DFT results

Nb3Te2 (space group C2/m, monoclinic) by r2SCAN+rVV10 -> magnetic moment 0.00 μB/atom
rhombohedral LaGaO3 (space group R-3c) by r2SCAN+rVV10 -> volume 11.7 Å³/atom [experiment: volume 11.91 Å³/atom (diffraction)]
YAu3Zn2 (space group Pnma, orthorhombic) by r2SCAN -> bulk modulus 97 GPa
wurtzite ZnO (space group P63mc) by r2SCANh -> calculated band gap 2.15 eV [experiment: band gap 3.35 eV (hexagonal)]